Simulation summary

- cubic SrSnO3 (space group Pm-3m, No. 221): DFT (PBEsol) volume 13.4 Å³/atom; vs experiment: SrSnO3 (Pnma): volume 13.13 Å³/atom (diffraction)
- MgCd2ZnTe4 (space group Cm, No. 8): vdW-DF-C09 volume 32.9 Å³/atom
- cubic BaZrO3 (space group Pm-3m), at 8 GPa, started as Amm2: DFT (PBEsol) volume 14.1 Å³/atom; vs experiment: BaZrO3 (Pm-3m) at ambient pressure: volume 14.73 Å³/atom (diffraction)
- TiSiC2 (space group P3m1, No. 156): DFT (PBEsol) volume 11.6 Å³/atom
- HfTiSe4 (space group I-4m2, No. 119): MACE-MPA-0 (machine-learned potential) volume 25.4 Å³/atom
- Na3ClI2 (space group P-3m1), -1.5% biaxial strain in the (0001) plane: DFT (PBE) volume 30.0 Å³/atom
- Ca2SiO4 (space group P63mc): DFT (PBEsol) volume 13.7 Å³/atom; vs experiment: Ca2SiO4 (P21/c): volume 14.02 Å³/atom (298 K, diffraction)
- PtNiSi2 (space group Pmn21, No. 31), uniaxial [010] strain of -0.75%: DFT (PBEsol) volume 13.4 Å³/atom
- ZrTaWN3 (space group P3m1, No. 156), under 5 GPa pressure: DFT (PBEsol) volume 10.5 Å³/atom
- ZnI2O6 (space group P21, No. 4), under biaxial strain of -0.75% in the (001) plane: DFT (r2SCAN) volume 14.6 Å³/atom
- InAl2Sb3 (space group P3m1, No. 156): MACE-MPA-0+D3(BJ) (machine-learned potential) volume 30.7 Å³/atom
- SrPb3 (space group Pm-3m, No. 221), under biaxial strain of +1% in the (111) plane: PET-OMAD-S (machine-learned potential) volume 30.6 Å³/atom; vs experiment: unstrained SrPb3 (P4/mmm): volume 30.84 Å³/atom (diffraction)
- Sr2MnTi2O7 (space group P-421m, No. 113): PBE+U volume 16.4 Å³/atom
- Bi3SbTe6 (space group Pm, No. 6), under biaxial strain of +1.5% in the (001) plane: SevenNet-0+D3(BJ) (machine-learned potential) volume 33.4 Å³/atom
- VIr3 (space group I4/mmm, No. 139): DFT (r2SCAN) volume 13.9 Å³/atom; vs experiment: VIr3 (Pm-3m): volume 13.85 Å³/atom (diffraction)
- SiSn (space group P63/mmc, No. 194): DFT (PBE) volume 22.9 Å³/atom